Calculated properties

* SSeSr5Te3 (Cm): HSE (remark: doubtful: it includes the strain energy of another functional's geometry) mixing energy relative to Sr5S4Se and Sr5Te4Se in the C2/m structure 23.16 meV/atom
* TiMo2VSi4 (Pmm2): GGA-PBEsol softest optical mode frequency at q = 0 (negative if unstable) 113.4 cm-1, electron-phonon coupling strength λ 0.473, electronic mean free path ℓ at room temperature 4.811 nm
* carborundum (SiC) (Cmmm): LDA volume 14 Å³/atom; vs experiment: SiC (R3m): volume 10.33 Å³/atom (diffraction)
* H4KPd2Rb3 (Amm2): DD-RSH-CAM calculated energy band gap 2.2 eV
* GaPdSr (P-6m2): GGA-PBEsol E_f -0.6 eV atom⁻¹
* Be4S3Se3Zn2 (P3m1): r²SCAN+SOC volume 18 Å³/atom
* IrN2PtSr2 (Pmmm): optB86b-vdW electronic density of states near the Fermi level (within about 0.4 eV) 0.306 states/eV per atom
* CaMgO6Sn2 (R3): LDA volume 12 Å³/atom
* MoCo3 (Pmmn): SevenNet-0 (machine-learned potential) E_f -0.1 eV atom⁻¹; vs experiment: MoCo3 (P63/mmc): formation enthalpy -21.2 kJ/mol (298 K, solid-electrolyte emf data)
* N4NbRuTi2 (P3m1): GGA-PBEsol volume 10 Å³/atom
* cubic barium difluoride, +1.6% biaxial strain in the (110) plane, other dimensions held: GGA-PBEsol (remark: without LO-TO splitting) ω_max(Γ) 232 cm-1; vs experiment: unstrained BaF2 (fluorite, Fm-3m): highest zone-centre phonon 240.9 cm⁻¹ (single crystal, 300 K, Raman spectroscopy)
* Al5AsSb4 (Imm2), at 0.5 GPa: PET-MAD-S 1.6 (machine-learned potential) volume 28 Å³/atom
* CaCoGeSi2 (I4mm): PBEsol+DMFT calculated energy band gap 0.0 eV
* InO4Rb2Tl (P2/m), +1% biaxial strain in the (010) plane: HSE calculated energy band gap 2.5 eV
* Br6Cs2LuNa (Fm-3m), on the lattice of Cs2NaLuCl6: HSE mean nearest-neighbor separation 2.903 Å, mean distance between the bromine site and the 2 closest atoms 2.692 Å
* Al3As5BGa (R3m): GGA-PBEsol calculated lowest direct bandgap 0.243 eV